{"compound": "Sb2As2Se3Te3", "space_group": "Pm", "system": "-1.2% uniaxial strain along [100]", "method": "PBE+D3(BJ)", "E_strained − E_unstrained [meV per atom]": 0.410, "uniaxial stress σ (positive in tension) [GPa]": -0.399}
{"compound": "W2MoN3", "space_group": "P-6m2", "system": "-2% biaxial strain in the (0001) plane", "method": "PBEsol", "a [Å]": 2.787, "c-axis lattice parameter [Å]": 8.709, "density [g/cm3]": 14.33, "average nearest-neighbor distance [Å]": 2.146, "distance from tungsten to the closest atom in its first coordination shell [Å]": 2.125, "d_max from W to its first coordination shell [Å]": 2.167}
{"compound": "m-ZrO2", "method": "PBE+rVV10L", "theoretical bandgap energy [eV]": 3.58, "measured": "band gap = 5.5 eV"}
{"compound": "Cd2InSbO2", "space_group": "I4/mmm", "system": "at 5 GPa", "method": "CHGNet 0.3.0 (machine-learned potential)", "volume per atom [Å³/atom]": 18.7}
{"compound": "ordered Cd0.25Zn0.75O", "space_group": "Amm2", "system": "-1% biaxial strain in the (001) plane", "method": "PBE", "E_strained − E_unstrained [meV per atom]": 0.671, "average in-plane normal stress (+ tensile, − compressive) [GPa]": -0.849}
{"compound": "KFe2S6", "space_group": "Fd-3m", "method": "PBE", "remark": "not the ground state", "DOS near EF (about ±0.4 eV) [states/eV per atom]": 0.802, "spin polarization ratio near the Fermi energy [%]": -32.25, "maximum local spin moment [Bohr magnetons]": 1.769}
{"compound": "TiRuTe", "space_group": "F-43m", "system": "+1.5% biaxial strain in the (111) plane", "method": "PET-OMAD-S (machine-learned potential)", "volume per atom [Å³/atom]": 18.9}
{"compound": "Cd2SeTe", "space_group": "P-6m2", "method": "r²SCAN", "DOS near EF (about ±0.2 eV) [states/eV per atom]": 0.087}
{"compound": "ordered Sn1.5Ge0.5SiN4", "space_group": "Pm", "system": "+1.5% biaxial strain in the (100) plane", "method": "PBE", "a [Å]": 8.305, "lattice parameter b [Å]": 3.255, "c-axis lattice parameter [Å]": 8.519, "density [g/cm3]": 4.976, "average nearest-neighbor distance [Å]": 1.859, "distance from tin to the closest atom in its first coordination shell [Å]": 1.990}
{"compound": "GaY2BN4", "space_group": "Pmm2", "method": "LDA", "electron band mass [m_0]": 0.19}
{"compound": "GaAl2As3", "space_group": "P3m1", "method": "PBEsol0", "theoretical direct band gap [eV]": 2.261}
{"compound": "HgCd2Te3", "space_group": "P3m1", "method": "Stillinger-Weber (force field)", "volume per atom [Å³/atom]": 33.9}
{"compound": "Pd4GeSi", "space_group": "P-6m2", "system": "at 1.5 GPa", "method": "revPBE", "DOS near EF (about ±0.2 eV) [states/eV per atom]": 0.501}
{"compound": "ZrCrMo4N6", "space_group": "P3m1", "method": "PET-OMat-S (machine-learned potential)", "lowest zone-center optical phonon frequency (negative if imaginary) [cm⁻¹]": 90.54}
{"compound": "Mg2ZnO3", "space_group": "P-3m1", "system": "-2.4% uniaxial strain along [0001]", "method": "PBE0", "theoretical bandgap energy [eV]": 5.56}
{"compound": "ScInO3", "space_group": "P6_3/mmc", "system": "+3% biaxial strain in the (10-10) plane", "method": "PBEsol", "average in-plane normal stress (+ tensile, − compressive) [GPa]": 6.008}
{"compound": "Ti2ReMoS8", "space_group": "P3m1", "method": "PBE+D3(BJ)", "a [Å]": 3.236, "c-axis lattice parameter [Å]": 23.43, "density [g/cm3]": 4.958, "average nearest-neighbor distance [Å]": 2.404, "distance from molybdenum to the closest atom in its first coordination shell [Å]": 2.416, "d_max from Mo to its first coordination shell [Å]": 2.422}
{"compound": "orthorhombic BaTiO3", "system": "+3% uniaxial strain along [010], other dimensions held", "method": "HSEsol", "theoretical bandgap energy [eV]": 3.91, "measured": "BaTiO3 (P4mm): band gap = 3.3 eV (n-type)"}
{"compound": "CaBi3", "space_group": "Pm-3m", "method": "MACE-MPA-0 (machine-learned potential)", "volume per atom [Å³/atom]": 31.4}
{"compound": "CsHgMoS4", "space_group": "F-43m", "method": "PET-OMat-S (machine-learned potential)", "volume per atom [Å³/atom]": 51.9}
{"compound": "Al6N5P", "space_group": "P3m1", "system": "+1% biaxial strain in the (0001) plane", "method": "PET-MAD-S 1.6 (machine-learned potential)", "volume per atom [Å³/atom]": 11.8}
{"compound": "Co3Ni20P6", "space_group": "Fm-3m", "method": "PBE", "net spin moment [μB per atom]": 0.26}
{"compound": "rutile (TiO2)", "method": "GW (G₀W₀@PBE)", "theoretical bandgap energy [eV]": 3.07, "measured": "band gap = 3.0 eV (rutile)"}
{"compound": "TaPtS2Se2", "space_group": "C2/m", "method": "r2SCAN+rVV10", "remark": "doubtful: it includes the strain energy of another functional's geometry", "ΔEf [eV/atom]": -0.63}
{"compound": "TiGe3O8", "space_group": "C2/m", "method": "rev-vdW-DF2", "electron band mass [m_0]": 1.13}
{"compound": "SiGe", "space_group": "P63mc", "system": "-3% biaxial strain in the (11-20) plane", "method": "PBEsol", "E_strained − E_unstrained [meV per atom]": 22.10, "average in-plane normal stress (+ tensile, − compressive) [GPa]": -5.469}
{"compound": "awaruite (Ni3Fe)", "method": "TPSS", "ΔEf [eV/atom]": -0.08}
{"compound": "MgZr2O5", "space_group": "Cmcm", "method": "PBE", "theoretical bandgap energy [eV]": 4.37}
{"compound": "ReMoSe4", "space_group": "P2_1/m", "method": "PBE+D3(BJ)", "volume per atom [Å³/atom]": 20.0}
{"compound": "Ti2Al3C4", "space_group": "P63/mmc", "method": "PET-MAD-S 1.6 (machine-learned potential)", "ΔEf [eV/atom]": -0.56}
{"compound": "Co4NiSn10", "space_group": "I4/mmm", "method": "PBEsol", "ΔEf [eV/atom]": -0.17}
{"compound": "NbZr3O8", "space_group": "Pmm2", "method": "PBE", "remark": "without LO-TO splitting", "highest-frequency Γ mode without LO–TO splitting [cm⁻¹]": 671}